| Compound | Symmetry | System | Method | Remark | Result | expt. |
|---|---|---|---|---|---|---|
| Y2Ag2Te | Amm2 | - | HSE | - | mean atomic volume 26.7 Å³/atom | - |
| Al4NiPtRh2 | R-3m | - | DFT-LDA | doubtful: it includes the strain energy of another functional's geometry | formation energy -0.93 eV atom⁻¹ | - |
| Ga2Au2MgBa | P-3m1 | - | GGA-PBEsol | - | DOS within ~0.2 eV of E_F 0.464 states/eV per atom; direction-averaged Drude plasma frequency 4.914 eV; ħω_p,ab 5.952 eV; ρ_0λ averaged over transport directions 15.24 10⁻¹⁶ Ω m²; product of resistivity and electron mean free path in the ab plane 10.54 10⁻¹⁶ Ω m² | - |
| Mo3TiCN3 | P3m1 | - | OFR2 | doubtful: the average over energy may be far from the value at the Fermi level itself, and can even change the other way | DOS within ~0.2 eV of E_F 0.419 states/eV per atom | - |
| InRbO2 | R-3m | - | RPA@r2SCAN | - | formation energy -1.79 eV atom⁻¹ | - |
| GeSi11 | Pmm2 | - | GFN1-xTB (tight binding) | - | mean atomic volume 22.2 Å³/atom | - |
| In3AlS8 | Cm | - | r2SCAN+D3(BJ) | - | calculated band gap 1.35 eV | - |
| Zr2N | P-3m1 | - | r²SCAN | - | calculated band gap 0.00 eV | - |
| scheelite-type VScO4 | I41/a | - | HSE | - | calculated band gap 4.11 eV | VScO4 (I41/amd): optical gap 3.49 eV (77 K, lowest band of the luminescence excitation spectrum) |
| Mo2TaTi2 | R-3m | - | GGA-PBEsol | - | mean atomic volume 16.0 Å³/atom | - |
| Zr3SSe5 | P3m1 | +1% isotropic strain within the (0001) plane | HSE06+D3(BJ) | - | lowest optical phonon frequency at Γ (imaginary shown as negative) 27.82 cm^-1 | - |
| Ir2Nb | I4/mmm | - | rMS-RPBEl | - | DOS within ~0.2 eV of E_F 1.329 states/eV per atom; mean magnitude of the group velocity on the Fermi surface 3.124 10⁵ m/s | - |
| MnTe | Cmc21 | +2.4% [100] uniaxial strain | PBEsol+SOC | - | magnetic moment per atom 0.00 μB per atom | - |
| NiCoP | P4/nmm | - | HSE | doubtful: the average over energy may be far from the value at the Fermi level itself, and can even change the other way | DOS within ~0.4 eV of E_F 0.188 states/eV per atom | - |
| Ag4PdSr | P-6m2 | - | optB86b-vdW | - | mean atomic volume 20.6 Å³/atom | - |
| InCsH4 | F-43m | - | DFT-LDA | - | formation energy -0.16 eV atom⁻¹ | - |
| Al4Nb2Sc | I4/mmm | constrained to the ScW2Al4 lattice | WC | - | DOS within ~0.2 eV of E_F 0.479 states/eV per atom | - |
| SnSi4C5 | Imm2 | - | r²SCAN | - | mean atomic volume 11.3 Å³/atom | - |
| Ta3ZrC4 | Pmmm | - | r2SCAN+SOC | - | mean atomic volume 11.5 Å³/atom | - |
| IrTaGe | F-43m | +1.6% isotropic strain within the (110) plane | SevenNet-l3i5 (machine-learned potential) | - | E_strain 6.386 meV atom⁻¹; mean in-plane stress σ_∥ (positive = tensile) 3.486 GPa | - |
| Li2NaP | Fm-3m | - | PET-OMat-S (machine-learned potential) | - | mean atomic volume 15.2 Å³/atom | - |
| RuTi3 | Pm-3n | - | GGA-PBEsol | - | formation energy -0.28 eV atom⁻¹ | - |
| Al4CdAs4S | R3m | - | AM05 | - | calculated band gap 1.50 eV | - |
| Al4PtRh3 | Pmmm | 3 GPa | GGA-PBEsol | - | mean atomic volume 13.3 Å³/atom | - |
| ScLuTe2BrCl | Pmm2 | +1.5% isotropic strain within the (001) plane | HSE06+D3 | - | first-shell Lu bond distance (max.) 3.008 angstrom; strain component in the direction normal to (001) -0.592 % | - |
| Zn2YCaGe2 | P-3m1 | constrained to the CaYCu2Ge2 lattice | DFT-LDA | - | DOS within ~0.2 eV of E_F 0.375 states/eV per atom | - |
| InNiGe | F-43m | - | r²SCAN | - | electron-phonon coupling strength λ 0.405; 300 K electron mean free path 10.63 nm | - |
| Sn3Ge8Pb | P3m1 | -2.25% biaxial strain in the (11-20) plane | rVV10 | - | E_strain 7.947 meV atom⁻¹; mean in-plane stress σ_∥ (positive = tensile) -1.938 GPa | - |
| HfTiTe6 | Pm | - | r2SCAN+D3(BJ) | - | lowest optical phonon frequency at Γ (imaginary shown as negative) 35.30 cm^-1 | - |
| wolframite-type WZnO4 | - | -2% [010] uniaxial strain | HSE | - | calculated band gap 4.56 eV | - |
| AlFeLa2O6 | I4/m | +1.5% isotropic strain within the (001) plane | GGA-PBEsol | not the ground state | mean in-plane stress σ_∥ (positive = tensile) 4.243 GPa | - |
| Na2YBiO4 | P2/m | at 7.5 GPa | r²SCAN | - | lowest optical phonon frequency at Γ (imaginary shown as negative) 74.58 cm^-1; orientationally averaged electronic relative permittivity ε_r,∞ 4.241; directionally averaged long-wavelength refractive index 2.059 | - |